alpha-quartz silicon(IV) oxide | SCAN | volume 12.6 Å³ per atom; vs experimental value: volume = 12.55 Å³/atom (diffraction)
alpha-Ti (P63/mmc) | DFT (PBEsol) | phonon-limited resistivity at 300 K 52.1 μΩ cm; vs experimental value: resistivity = 42 μΩ cm (293 K, handbook value)
NaLi2As (Fm-3m) | HSE06@PBE | computed smallest direct gap 2.402 eV
2H-metallic silver | DFT (PBEsol) | density of states within about 0.2 eV of the Fermi level 0.290 states/eV per atom | mean Fermi velocity 12.89 10⁵ m/s | shear modulus (Hill average) 35.45 GPa | Young's modulus (Hill average) 96.57 GPa | elastic constant C11 164.9 GPa | elastic constant C12 101.2 GPa; vs experimental value: Ag (Fm-3m): shear modulus = 30.3 GPa (293 K, isotropic aggregate), Young's modulus = 78 GPa